DFT results

- Mg₃ZnGe₂O₈ [R-3m, #166]: GGA-PBEsol ε(0) 10
- NiIn₂ [Fm-3m, #225], under biaxial strain of +2% in the (001) plane: HSE calculated E_gap 0.0 eV
- CNb₂ [P-3m1, #164]: GGA-PBEsol calculated E_gap 0.0 eV [experiment: NbC0.5 (alloy, orthorhombic): band gap = 0 eV (a metal, no gap)]
- InAlPAs [R3m, #160], at 2 GPa: r²SCAN cell volume per atom 24 Å3/atom
- Sr₂YSbO₆ [C2/m, #12]: GGA-PBEsol electron effective mass 0.42 m_e
- Sc₂AsN [P4/mmm, #123]: PET-OMat-S (machine-learned potential) single-crystal elastic constant C44 57.42 GPa, νH 0.223, longitudinal sound speed in the polycrystalline material 6.743 km s⁻¹, transverse sound velocity vt of the polycrystalline aggregate 4.024 km s⁻¹, Debye temperature from elastic constants 522.2 K
- TaRuAs [F-43m]: GGA-PBEsol single-crystal elastic constant C44 83.37 GPa, νH 0.348, longitudinal sound speed in the polycrystalline material 5.150 km s⁻¹, transverse sound velocity vt of the polycrystalline aggregate 2.487 km s⁻¹, Debye temperature from elastic constants 322.4 K
- Au₂CuSn [R3m, #160], under biaxial strain of -1.5% in the (10-10) plane: GGA-PBEsol cell volume per atom 18 Å3/atom
- Gd₅ScTeO₁₂ [P1, #1]: MACE-MPA-0 (machine-learned potential) ΔEf -3.2 eV per atom
- GeZr₃C₃Sn [Amm2, #38], using the GeTa₃C₃Sn cell parameters: GGA-PBEsol minimum optical phonon frequency ω_min at the Γ point (imaginary modes negative) -44.83 cm-1
- Ba2PdPtGe6 [Amm2]: GGA-PBEsol ΔEf -0.7 eV per atom
- AgNCO [Cmcm, #63], under biaxial strain of +1.6% in the (010) plane: RS-DDH calculated E_gap 4.0 eV [experiment: unstrained AgNCO (Cmcm): optical gap = 4.0 eV (optical)]
- Sr₂TeCl₂ [P-3m1, #164]: LDA electron effective mass 0.45 m_e
- SrAg₂Te₂ [P-3m1, #164]: GGA-PBEsol (remark: doubtful: the cell is unstable against strain in DFT) single-crystal elastic constant C11 71.02 GPa, single-crystal elastic constant C12 38.81 GPa, single-crystal elastic constant C13 34.10 GPa, single-crystal elastic constant C33 68.84 GPa, single-crystal elastic constant C44 -18.94 GPa
- Co₅IrNi₃ [P31m, #157]: GGA-PBEsol (remark: without LO-TO splitting) top zone-centre optical mode 285 cm-1
- Zr₂AgGa [P4/mmm, #123]: GGA-PBEsol ρ(300 K) 27 uOhm cm
- TiRuPtAl [P4mm, #99]: LDA ΔEf -0.9 eV per atom
- Hf2TaNb3N6 [R32]: PBEsol+DMFT max. long-lived d moment (PM state) 0.056 Bohr magnetons, largest unscreened (instantaneous) d-shell local moment 1.575 Bohr magnetons, effective mass enhancement 1.024
- BeGeSb₂ [I-42d, #122]: r²SCAN cell volume per atom 25 Å3/atom
- Li₅PTe [P4/mmm, #123]: r²SCAN ρ 2.674 g/cm3, mean nearest-neighbor separation 2.677 Å, unit-cell edge length a 4.303 Å, unit-cell parameter c 6.481 Å, avg. NN distance at the Te site (8 neighbors) 2.717 Å
- GaBP2 [P-4m2], -1% uniaxial strain along [001]: r²SCAN strain energy 1.017 meV/atom, longitudinal stress in uniaxial tension (+) or compression (−) -2.015 GPa
- TaW₄Mo [P-3m1, #164]: GGA-PBEsol DOS within ~0.2 eV of EF 0.385 states/eV per atom, Voigt–Reuss–Hill shear modulus 137.6 GPa, E_VRH 357.6 GPa, single-crystal elastic constant C11 474.5 GPa, single-crystal elastic constant C12 204.6 GPa, single-crystal elastic constant C13 211.9 GPa
- PbGa₂Te₄ [Cccm, #66]: HSE ρ 6.273 g/cm3, mean nearest-neighbor separation 2.743 Å, unit-cell edge length a 6.761 Å, cell length b 11.56 Å, unit-cell parameter c 11.62 Å, avg. NN distance at the Pb site (8 neighbors) 3.437 Å
- PbSe [R3m]: GGA-PBEsol minimum optical phonon frequency ω_min at the Γ point (imaginary modes negative) 17.12 cm-1